Calculated properties

Compound	Symmetry	Theory	Mean atomic volume [Å³/atom]	measured
spinel Y$_2$CdSe$_4$	#227	r2SCAN+rVV10	28.5	-
La4Cu	I4/m	DFT (PBEsol)	29.6	-
ZrTe$_4$	#124	r2SCAN meta-GGA	32.6	-
Ta3Mo	Fm-3m	r2SCAN meta-GGA	17.3	-
Sc$_2$RuGe$_2$	#127	r2SCAN meta-GGA	17.2	-
Ba$_5$As$_3$O	#140	r2SCAN meta-GGA	33.0	-
Sb$_2$AsS$_2$	#12	r2SCAN meta-GGA	25.5	volume = 24.04 Å³/atom (diffraction)
TlTaSe$_3$	#62	HSE06+D3	24.3	-
CoIn	P6/mmm	r2SCAN meta-GGA	17.8	-
RbCuO$_2$	#63	r2SCAN+U	19.4	volume = 19.50 Å³/atom (diffraction)
Ba$_2$AgScO$_4$	#123	r2SCAN meta-GGA	17.9	-
SrCu3Ru4O12	Im-3	r2SCAN meta-GGA	10.3	-